DFT results

DFT-r2SCAN run on Nb2TaSi2 (space group No. 127), -0.8% equibiaxial strain in (110) finished: density of states N(E) averaged over approximately E_F ± 0.2 eV = 0.560 states/eV per atom, strain energy = 2.753 meV per atom, average in-plane normal stress (+ tensile, − compressive) = -3.304 GPa
DFT-r2SCAN run on ordered PbS0.25Se0.25Te0.5 (space group No. 74), under +1.5% shear between [010] and [001] finished: hole eff. mass (directional harmonic avg.) = 0.132 m_e, strain energy = 0.375 meV per atom, shearing stress = 0.256 GPa
HISS run on LiAu7 (space group No. 139), keeping the Au7Cu lattice (remark: doubtful) finished: density of states N(E) averaged over approximately E_F ± 0.2 eV = 0.226 states/eV per atom
HSE06+D3 run on C4H8N3O4P (space group No. 1) finished: lattice parameter a = 4.538 Å, c lattice constant = 6.582 Å, ρ = 1.697 g cm⁻³, mean nearest-neighbour distance = 1.156 Å; vs expt.: a = 4.562, b = 6.474, c = 6.593 Å (single crystal, 293 K, single-crystal X-ray diffraction, on the paper's own axes)
DFT-r2SCAN run on CuPdSc2 (space group No. 123) finished: E_form = -0.6 eV atom⁻¹
DFT-PBEsol run on AlCo3Pt (space group No. 44), keeping the PtCu3Al lattice finished: mean nearest-neighbour distance = 2.465 Å, average distance from the Co site to its 12 nearest neighbors = 2.588 Å
DFT-r2SCAN run on Al5Rh (space group No. 123) finished: atomic volume = 15 Å3/atom
rev-vdW-DF2 run on ordered In0.75Ga0.25Te0.25Se0.5S0.25 (space group No. 8), ordered, space group Cm, 0% unlike pairs finished: ΔE relative to the Pm configuration = 14.99 meV per atom
AM05 run on PdIn2F5 (space group P4/mmm) finished: density of states N(E) averaged over approximately E_F ± 0.2 eV = 0.068 states/eV per atom
vdW-DF2 run on Ba3Sn2GeF18 (space group R32) (remark: doubtful: it includes the strain energy of another functional's geometry) finished: E_form = -3.2 eV atom⁻¹
DFT-PBEsol run on Ir7Mo (space group No. 187), keeping the MoCo7 lattice finished: mean nearest-neighbour distance = 2.457 Å, average distance from the Ir site to its 12 nearest neighbors = 2.477 Å
DFT-PBEsol run on CdH12TeO9 (space group No. 146), under 1.5 GPa pressure finished: atomic volume = 9 Å3/atom
DFT (LDA) run on GaAlP2 (space group P3m1), +2% biaxial strain in the (0001) plane finished: atomic volume = 21 Å3/atom
DFT (LDA) run on B2 IrAl (space group Pm-3m), -0.75% biaxial strain in the (111) plane finished: density of states N(E) averaged over approximately E_F ± 0.2 eV = 0.286 states/eV per atom, strain energy = 2.302 meV per atom, average in-plane normal stress (+ tensile, − compressive) = -3.765 GPa
DFT-HSE06 run on lanthanum scandate (space group No. 13) (remark: doubtful: it includes the strain energy of another functional's geometry) finished: E_form = -3.5 eV atom⁻¹
SOGGA run on ordered In0.25Ga0.75As0.75Sb0.25 (space group No. 156) finished: c44 = 26.33 GPa, ν_VRH = 0.283, Vickers hardness (empirical model) = 4.709 GPa, polycrystalline longitudinal sound velocity = 4.323 km/s, S-wave velocity of the polycrystalline material = 2.378 km/s, Debye temperature from elastic wave velocities = 269.0 K